Crystal & Symmetry & System & Functional & Remark & Volume [Å3/atom] & experiment \\
\hline
monoclinic Ta₃VN₄O₄ & Cm, no. 8 & [010] axis strained uniaxially by +1.5% & DFT-PBEsol & - & 13.0 & - \\
brookite TiO₂ & Pbca, no. 61 & +2.4% equibiaxial strain in (001) & DFT (LDA) & - & 10.7 & unstrained TiO2 (Pbca): volume = 10.72 Å³/atom (diffraction) \\
orthorhombic CaCO₃ & Pnma, no. 62 & +2.4% equibiaxial strain in (001) & DFT (r2SCAN) & - & 12.6 & unstrained CaCO3 (Pnma): volume = 11.35 Å³/atom (diffraction) \\
W2TiVO8 & Pmmm & - & DFT-PBE & doubtful & 10.9 & - \\
CdZnS2 & Ima2 & -1.5% biaxial strain in the (100) plane & PET-OMat-S+D3(BJ) (machine-learned potential) & - & 21.9 & - \\
hexagonal ordered W₀.₅Mo₀.₅SSe & P-6m2, no. 187 & [1-100] axis strained uniaxially by +1% & PET-OMat-S+D3(BJ) (machine-learned potential) & - & 18.8 & - \\
AgIn & P-6m2 & - & DFT-PBEsol & - & 19.9 & - \\
cubic Sn & Pm-3m, no. 221 & - & optB88-vdW & - & 31.2 & Sn (I41/amd): volume = 27.06 Å³/atom (298 K, diffraction) \\